PBEsol+SOC predicts that TiRhSn (space group #194) has a formation energy of -0.64 eV atom⁻¹.
DD-r2SCANH gives cotunnite-type PbBr₂ (space group #62) (under 2 GPa pressure) a calculated band gap of 4.50 eV. In experiments on PbBr2 (Pnma) at ambient pressure, the band gap is 4.1 eV (8 K, two-photon excitation spectroscopy).